Computed values

formula & symmetry & experiment & functional & bulk modulus B0 [GPa] \\
\hline
rhombohedral Sc4ZrN4 & No. 166 & - & r2SCAN & 162 \\
hexagonal CuAg5 & No. 189 & - & r2SCAN & 109 \\
rhombohedral Sc2SiTe & No. 166 & - & PBEsol & 74 \\
orthorhombic ordered Cd0.75Zn0.25O & No. 31 & - & r²SCAN+rVV10 & 120 \\
trigonal Zr2Pd2N & No. 164 & - & r2SCAN & 159 \\
ScHfSi2 & Amm2 & - & r2SCAN & 132 \\
cubic rubidium calcium fluoride & No. 221 & bulk modulus 50 GPa (295 K, high-pressure neutron powder diffraction) & r2SCAN & 55 \\
CsCl-type CoSi & Pm-3m & CoSi (P213): bulk modulus 207 GPa & r2SCAN & 216 \\
monoclinic Sm4RhSn4 & No. 12 & - & PBEsol & 79 \\
trigonal Pd9B & No. 162 & - & r2SCAN & 177 \\
TiRe3N2 & P63/mmc & - & r2SCAN & 375 \\
trigonal ordered Na1.5Li1.5Sb & No. 164 & - & r²SCAN+rVV10 & 26 \\
hexagonal Rh2BiTe & No. 187 & - & r2SCAN & 132 \\
tetragonal CeBiHf6Si8O32 & No. 121 & - & r2SCAN & 217 \\
orthorhombic ErRh3Be2 & No. 74 & - & PBEsol & 168 \\
Dy2Ti2O7 & Fd-3m & bulk modulus 197 GPa (single crystal, resonant ultrasound spectroscopy) & r2SCAN & 208 \\